DFT-PBEsol gives KBaSb in F-43m an atomic volume of 44.9 A^3/atom.
DFT-PBEsol predicts that GaAl₂N₃ in P6₃mc (-0.5% isotropic strain within the (0001) plane) has an atomic volume of 10.7 A^3/atom.
DFT (LDA) predicts that Sn₇C in Pm has an atomic volume of 27.7 A^3/atom.
MACE-MPA-0 (machine-learned potential) predicts that AgSeO3 in P21/m (+4.5% biaxial strain in the (001) plane) has an atomic volume of 14.5 A^3/atom.
vdW-DF-C09 gives SnSi3 in P-4m2 an atomic volume of 23.8 A^3/atom.
DFT (r2SCAN) predicts that InAlZnO₄ in R3m has an atomic volume of 11.2 A^3/atom.
TPSS gives PbO in Imm2 an atomic volume of 19.5 A^3/atom. In the lab, PbO (P4/nmm) shows a volume of 19.88 Å³/atom (300 K, diffraction).
DFT-PBEsol gives CdZn₄Se₄Te in R3m (-1.6% isotropic strain within the (11-20) plane) an atomic volume of 24.0 A^3/atom.